Computed values

compound  symmetry  case  experiment  theory  result
intermetallic FeCo₅Ga₄(110)  P4/mmm, No. 123  -  -  DFT (r2SCAN)  work function 4.8 eV
intermetallic GaAl₃  Pm3̄m, No. 221  -  -  revTPSS  atomic volume 16 Å³/atom
Ba₂YAlO₅ (barium yttrium aluminum oxide)  P2₁/c, No. 14  temperature: 300, mass of: Ba, mass: 88.9  -  Boltzmann equation in r²SCAN, with Ba's mass set to 88.9  average lattice thermal conductivity at room temperature (BTE, r2SCAN) with the atomic mass of one element changed 2.03 W/mK; r2SCAN Boltzmann-transport lattice thermal conductivity κl along the best-conducting direction at room temperature after mass substitution on one element 2.22 W/mK; lattice thermal conductivity along the least conductive direction at room temperature (BTE, r2SCAN, one element's atomic mass modified) 1.82 W/mK; ratio of κph along the most conductive direction to that along the least conductive at room temperature with one element assigned a different mass (Boltzmann transport, r²SCAN meta-GGA) 1.22; isotopically pure average lattice thermal conductivity at room temperature (r2SCAN, BTE, one element's mass changed) 2.03 W/mK; mean fractional linewidth ⟨Γ/ω⟩ at room temperature from the phonon BTE (r2SCAN, one element assigned a different mass) 3.34 %
Ni₃Si₂ (nickel silicide)  P2₁/m, No. 11  (013) surface, treated as non-magnetic  -  DFT (r2SCAN)  surface energy γ 1.8 J/m2
bismuth selenide  Fddd, No. 70  carriers: electrons  -  hybrid DFT (HSE06)  smallest vertical energy difference, up to 5 eV, between the electron band and the next band near the conduction band edge in HSE06 0.00 eV
ordoñezite (zinc antimonate)  -  -  Debye temperature 539 K (tetragonal trirutile, ceramic, calorimetric, heat capacity)  r²SCAN, from the elastic constants  compressional wave speed in the polycrystal 7.02 km/s; polycrystalline shear wave velocity vs 3.82 km/s; elastic Debye temperature 554 K
intermetallic MgMnNiAl  F4̄3m, No. 216  -  -  DFT (r2SCAN)  mass per unit volume 4.89 g/cc; formation energy with respect to competing phases 149 meV atom⁻¹; cohesive energy per atom 3.49 eV per atom; D(EF) 0.16 per eV per atom
barium magnesium fluoride  Cmc2₁, No. 36  -  -  r²SCAN, quasi-harmonic to first order  αV/3 at room temperature (r2SCAN) 17.4 ×10⁻⁶ K⁻¹; linear thermal expansivity α averaged from 300 K to 1000 K using the r2SCAN meta-GGA 19.1 ×10⁻⁶ K⁻¹; mode-averaged Grüneisen parameter at room temperature calculated with the r²SCAN functional 1.20; constant-volume thermal pressure coefficient at room temperature from the r2SCAN functional 2.95 MPa/K
K₂Au₃S₂I  R3̄m, No. 166  -  -  DFT (r2SCAN)  shear modulus G 5 GPa; Young's modulus (Y) 14 GPa
intermetallic K₃CuSn₄(100)  Pmmn, No. 59  -  -  DFT (r2SCAN)  surface energy γ 0.3 J/m2
NaSbSe₂  Fd3̄m, No. 227  -  NaSbSe2 (β, NaCl type, high-temperature modification, Fm-3m): density 4.68 g/cm³ (directly measured, not X-ray density)  r²SCAN+rVV10  mass per unit volume 4.97 g/cc; formation energy with respect to competing phases 27 meV atom⁻¹; cohesive energy per atom 3.06 eV per atom
zinc silicate-III  -  -  -  G₀W₀@r²SCAN  G0W0 Fermi surface complexity factor for holes 1.2; mh* (G0W0, lightest direction) 1.21 m_0; G0W0 hole effective mass along the heaviest direction 6.08 m_0; assured hole complexity factor (G0W0) 1.2; assured m*_DOS,h (G₀W₀) 2.06 m_0